Computed values

CaGaScN2 (R3m) was studied in DFT-PBEsol, where its atomic volume equals 14 Å³ per atom.

Measurements on unstrained WO3 (P21/c) find a density of 7.16 g/cm³ (crystalline, approximate). Within DFT-PBEsol, cubic WO3 (Pm-3m, No. 221) (uniaxial strain ∥ [110]: -2%) is found to have a ρ_calc of 7.055 g/cm3, an average nearest-neighbor distance of 1.896 Å, a d_min(O–first shell) of 1.895 Å, a distance from O to its farthest first-shell neighbor of 1.901 Å and a mean lateral strain ε_lat of 0.691 %.

Within HSE06@PBE, orthorhombic CaPbZr2O6 (Pmm2, No. 25) is found to have a calculated minimum direct band gap of 4.623 eV.

Within rigid-ion Morse (force field), trigonal MgZn3O4 (P3m1, No. 156) (uniaxial strain ∥ [0001]: +4.5%) is found to have an atomic volume of 12 Å³ per atom.

Within PBEsol0, rhombohedral CdZnO2 (R3m, No. 160) (+1% (0001) biaxial strain) is found to have a calculated energy band gap of 1.9 eV.

Within HSE06@PBE, NaNbS2 (P63/mmc) is found to have a calculated energy band gap of 1.0 eV.

tetragonal CsTlNb2O7 (P4/mmm, No. 123) (at a pressure of 4 GPa) was studied in PET-OMAD-S (machine-learned potential), where its atomic volume equals 15 Å³ per atom.

A two-dimensional (2D) nanosheet of HfSTe (+2.25% equibiaxial in-plane strain) was studied in DFT-PBEsol, where its calculated minimum direct band gap equals 0.745 eV.

Within WC, cubic Ba2ZrTiO6 (Fm-3m, No. 225) (+1.5% (001) biaxial strain) is found to have a conduction-band effective mass of 0.60 m_0.

tetragonal CdO (P4/nmm, No. 129) (in the unit cell of SnO) was studied in rev-vdW-DF2, where its frequency of the lowest Γ-point optical mode (negative values denote imaginary frequencies) equals -217.2 cm⁻¹.

Measurements on CdS (P63mc) find a bulk modulus of 64.3 GPa. cubic CdS (F-43m, No. 216) was studied in DFT-PBE, where its bulk modulus equals 54 GPa.

cubic Na3BiSe3 (P2_13, No. 198) (at a pressure of 2 GPa) was studied in PBE+D3(BJ), where its conduction-band effective mass equals 0.84 m_0.

3R-NbS2 was studied in PBE+D3(BJ), where its atomic volume equals 19 Å³ per atom.

hexagonal W2Mo3N5 (P-6m2, No. 187) was studied in DFT-r2SCAN, where its average DOS within approximately ±0.2 eV of the Fermi level equals 0.556 states/eV per atom.

Within DFT-PBE, Dy2Mn4NiSi4 (C2/m) is found to have a formation energy per atom of -0.3 eV per atom.

monoclinic Zn2As2O7 (C2/m, No. 12) (uniaxial strain ∥ [010]: +2%) was studied in DFT-PBE, where its hole conductivity effective mass (directional harmonic mean) equals 1.781 m_0, its energy relative to the unstrained structure equals 1.249 meV per atom and its stress along the uniaxial loading direction (positive for tension) equals 1.635 GPa.

trigonal GeSi2 (P-3m1, No. 164) (+1.2% (0001) biaxial strain) was studied in DFT-PBEsol, where its frequency of the lowest Γ-point optical mode (negative values denote imaginary frequencies) equals 70.33 cm⁻¹.

Ti3Ta2Pt4Cu (P4mm) was studied in MACE-MPA-0 (machine-learned potential), where its polycrystalline shear modulus in the Voigt-Reuss-Hill approximation equals 74.61 GPa, its VRH-averaged elastic modulus E equals 198.6 GPa, its elastic stiffness constant C11 equals 289.8 GPa, its elastic stiffness constant C12 equals 141.9 GPa, its elastic stiffness constant C13 equals 149.8 GPa and its elastic stiffness constant C33 equals 299.8 GPa.

In experiments on Al (Fm-3m), the volume is 16.60 Å³/atom (diffraction). Within SevenNet-l3i5 (machine-learned potential), cubic Al (Fm-3m, No. 225) is found to have an atomic volume of 16 Å³ per atom.

Within PBE+U, orthorhombic Cu2CoSnS4 (Fmm2, No. 42) (+3% [001] uniaxial strain, lateral dimensions fixed) is found to have a net magnetization of 0.0 μB/atom.

Within PET-OMAD-S+D3(BJ) (machine-learned potential), tetragonal In2PAs (P-4m2, No. 115) is found to have a polycrystalline shear modulus in the Voigt-Reuss-Hill approximation of 27.81 GPa, a VRH-averaged elastic modulus E of 72.89 GPa, an elastic stiffness constant C11 of 109.2 GPa, an elastic stiffness constant C12 of 31.81 GPa, an elastic stiffness constant C13 of 52.10 GPa and an elastic stiffness constant C33 of 86.90 GPa.

Within r²SCAN+D3(BJ), beta-Li2SO4 (P21/c) (-2.25% uniaxial strain along [010], other dimensions held) (remark: doubtful) is found to have a hole conductivity effective mass (directional harmonic mean) of 6.097 m_0.

Within rev-vdW-DF2, tetragonal Ba2CaReS6 (I4/m, No. 87) is found to have a calculated energy band gap of 0.0 eV.

Within DFT-r2SCAN, cubic ScSn3Si4 (Pm-3m, No. 221) is found to have an average DOS within approximately ±0.2 eV of the Fermi level of 0.581 states/eV per atom.

When unstrained TiO2 (anatase, I41/amd) is measured, the smallest direct gap is 3.98 eV (experiment quoted from earlier work). Within GFN1-xTB (tight binding), alpha-PbO2-type TiO2 (uniaxial strain ∥ [010]: +1%) is found to have a calculated minimum direct band gap of 2.055 eV.

Within DFT-PBE, orthorhombic perovskite KNbO3 (shear strain of +3% between the [001] and [010] directions) is found to have an average nearest-neighbor distance of 2.074 Å, a d_min(K–first shell) of 2.765 Å and a distance from K to its farthest first-shell neighbor of 3.059 Å.

Within HSE06@PBE, a two-dimensional (2D) nanosheet of WMoS4 (-1.5% equibiaxial in-plane strain) is found to have a calculated energy band gap of 2.4 eV.

Within PBE+D3(BJ), rhombohedral TlInTe3 (R3m, No. 160) is found to have a formation energy per atom of -0.1 eV per atom.

Within vdW-DF-cx, monoclinic HfZrSe4 (C2/m, No. 12) (shear strain of +6.75% between the [010] and [001] directions) is found to have a frequency of the lowest Γ-point optical mode (negative values denote imaginary frequencies) of 50.72 cm⁻¹.

AlRe3 (R-3m) was studied in BLYP, where its average DOS within approximately ±0.2 eV of the Fermi level equals 0.754 states/eV per atom and its ⟨v_F⟩ equals 4.649 10⁵ m/s.

rhombohedral Zn2SeTe (R-3m, No. 166) was studied in PET-MAD-S 1.6 (machine-learned potential) (remark: without LO-TO splitting), where its highest phonon wavenumber at q = 0 (without LO–TO splitting) equals 166 cm⁻¹.

Measurements on NiAl (Pm-3m) find a C44 of 112.1 GPa (B2) and a Poisson's ratio of 0.307. B2 NiAl (Pm-3m, No. 221) was studied in DFT-PBEsol, where its elastic stiffness constant C44 equals 128.6 GPa, its Drude plasma energy ħω_p averaged over directions equals 7.274 eV, its mean ρ_0 × λ over crystal directions equals 7.243 10⁻¹⁶ Ω m², its VRH Poisson's ratio equals 0.302, its speed of sound (longitudinal, polycrystalline) equals 6.790 km s⁻¹ and its transverse wave speed c_T in a polycrystalline solid equals 3.619 km s⁻¹.